NaB15 (Imma): theory against experiment

Volume. Calculations give 7.82 Å³/atom with PBE0, 7.91 Å³/atom with PBE, 7.81 Å³/atom with r²SCAN0, 7.94 Å³/atom with B3LYP, 7.93 Å³/atom with optB88-vdW, 7.8 Å³/atom with PBEsol, 7.82 Å³/atom with r²SCAN+D4, 7.89 Å³/atom with r²SCAN, 7.82 Å³/atom with HSE06, 8.07 Å³/atom with vdW-DF2, 7.73 Å³/atom with PBE+D3, 7.6 Å³/atom with LDA, 7.86 Å³/atom with r²SCANh and 7.94 Å³/atom with vdW-DF-cx. Measurements give 7.92 Å³/atom (diffraction).